* Pb2SnS2Te (P-3m1), (11-20) surface, 8.5 Å film: r²SCAN CBM depth below vacuum 3.4 eV
* TiIrGe(11-20) slab (P-6m2), 10.6 Å slab: HSEsol calculated bandgap 0.0 eV; vs experiment: bulk TiIrGe (Pnma): band gap 0 eV (a metal, no gap)
* Ga3P2As (C2/m), Te_As, 1/6 substitution: HSE06 calculated largest gap near E_F 0.936 eV, calculated electronic gap between occupied and empty levels 0.000 eV
* CoPbO6At (P312), F_i⁰, 27-atom supercell, referenced to the pure elements: PBEsol defect formation energy -0.9 eV